[PBEsol] β-Ge₃N₄: volume per atom = 12.4 Å^3/atom
[PBE] rhombohedral Ti₂Hf₂C₃N [R3m, #160], [1-100] axis strained uniaxially by -1.6%: volume per atom = 11.1 Å^3/atom
[PBE] K2S [Fm-3m]: volume per atom = 34.3 Å^3/atom [measured: volume 33.65 Å³/atom (diffraction)]
[LAK] hexagonal MoTaC₂ [P-6m2, #187]: volume per atom = 12.8 Å^3/atom
[PET-OMat-S (machine-learned potential)] Ba2SrIrO6 [Fm-3m] (remark: not the ground state): volume per atom = 16.3 Å^3/atom [measured: Ba2SrIrO6 (R-3m): volume 15.63 Å³/atom (298 K, diffraction)]
[PBEsol] hexagonal YAlO3 [P63/mmc], -1.6% uniaxial strain along [1-100]: volume per atom = 11.6 Å^3/atom [measured: unstrained YAlO3 (P63/mmc): volume 12.34 Å³/atom (diffraction)]
[PET-MAD-S 1.6 (machine-learned potential)] W2MoGeSi5 [Cm]: volume per atom = 13.6 Å^3/atom
[rev-vdW-DF2] PbGe2C [P3m1], at 1.5 GPa: volume per atom = 19.2 Å^3/atom